Computed values

Compound; Symmetry; System; Theory; Remark; Result; expt.
cubic CuZnSi; #216; with the lattice vectors of AuCuSi; r2SCAN; -; "electronic density of states near the Fermi level (within about 0.2 eV) 0.308 states/eV per atom; mean magnitude of the group velocity on the Fermi surface 10.53 10⁵ m/s; direction-averaged ωp 7.731 eV; ρ0λ averaged over transport directions 9.076 10⁻¹⁶ Ω m²"; -
rhombohedral Al2Zn6MgLi3; #160; -; r2SCAN; -; "electronic density of states near the Fermi level (within about 0.4 eV) 0.224 states/eV per atom; maximum zone-centre vibrational frequency of the computational cell 382.2 cm^-1"; -
tetragonal SnCd3Te4; #121; -; PET-OMat-S (machine-learned potential); -; formation energy -0.3 eV/atom; -
cubic Li4PdYb; #216; -; r2SCAN+SOC; -; calculated band-gap energy 0.0 eV; -
monoclinic HfHgLaAs3; #11; -; r2SCAN; without LO-TO splitting; maximum zone-center phonon frequency (no LO-TO splitting) 221 cm^-1; -
CdSn4S5; I4; -; PBEsol; -; lowest optical-branch frequency at the BZ center (negative for an imaginary mode) 11.27 cm^-1; -
rhombohedral Sc2TeS; #160; -; HSE06; doubtful: the average over energy may be far from the value at the Fermi level itself, and can even change the other way; electronic density of states near the Fermi level (within about 0.2 eV) 0.163 states/eV per atom; -
AgGeP; R3m; -; LDA; -; electron band mass 0.17 m₀; -
orthorhombic PtPd3Lu4P4; #42; -; r2SCAN; -; "electronic density of states near the Fermi level (within about 0.4 eV) 0.338 states/eV per atom; maximum zone-centre vibrational frequency of the computational cell 375.2 cm^-1; LuPtP–LuPdP mixing energy (P-6m2 endmembers as reference) 0.498 meV atom⁻¹"; -
TiNiAl2; Cmcm; on the lattice of ScNiAl2; LDA; -; electronic density of states near the Fermi level (within about 0.2 eV) 0.680 states/eV per atom; -
orthorhombic HgZn2Te3; #24; -; HSE06; doubtful: it includes the strain energy of another functional's geometry; formation energy -0.4 eV/atom; -
monoclinic PtTi2HfS8; #12; -; r2SCAN; -; electron band mass 0.47 m₀; -
Mg2SeTe; P4/mmm; -; PBEsol; -; calculated band-gap energy 0.7 eV; -
tetragonal Rh2LaB2C; #139; -; PBEsol; -; electronic density of states near the Fermi level (within about 0.2 eV) 0.379 states/eV per atom; -
Li5NBr2; Immm; -; PET-OMat-S (machine-learned potential); -; cell volume per atom 17 Å^3/atom; -
rhombohedral ZnCd2BeTe4; #160; -; r2SCAN; -; cell volume per atom 30 Å^3/atom; -
trigonal PtZrS3Te; #156; +0.5% isotropic strain within the (0001) plane; HSEsol+SOC; -; calculated band-gap energy 0.5 eV; -
orthorhombic SbNbO4; #36; +0.8% isotropic strain within the (001) plane; HSEsol; -; calculated band-gap energy 3.2 eV; unstrained SbNbO4 (Pna21): band gap 3.1 eV (powder, diffuse reflectance)
tetragonal PdPtCuTa; #119; -; r2SCAN+SOC; -; formation energy -0.4 eV/atom; -
trigonal ZnBeS2; #156; -2% [1-100] uniaxial strain; r2SCAN; -; "strain energy 2.680 meV atom⁻¹; uniaxial stress σ (positive in tension) -2.417 GPa"; -
trigonal AlInN2; #156; under uniaxial strain of +1.6% in the [1-100] direction, other dimensions fixed; HSE06; -; calculated direct band gap 2.028 eV; Al0.5In0.5N (alloy, wurtzite, P63mc): optical gap 2.56 eV (film, sputtered on sapphire, degenerate n-type 10^20-10^21 cm-3, Burstein-Moss shifted)
tetragonal Al2ZnW; #119; under 5 GPa pressure; PBEsol; without LO-TO splitting; maximum zone-center phonon frequency (no LO-TO splitting) 379 cm^-1; -
NiAs-type SnCu; P63/mmc; +2.4% biaxial strain in the (10-10) plane; WC; -; "electronic density of states near the Fermi level (within about 0.2 eV) 0.341 states/eV per atom; mean magnitude of the group velocity on the Fermi surface 11.34 10⁵ m/s"; -
trigonal PtPdSr2O6; #149; -; r2SCAN; -; "density 6.207 g/cm3; mean nearest-neighbour distance 2.124 Å; lattice parameter a 5.685 Å; c lattice constant 5.475 Å; average distance from Pd to its 6 nearest neighbors 2.023 Å; average distance from Pt to its 6 nearest neighbors 2.028 Å"; -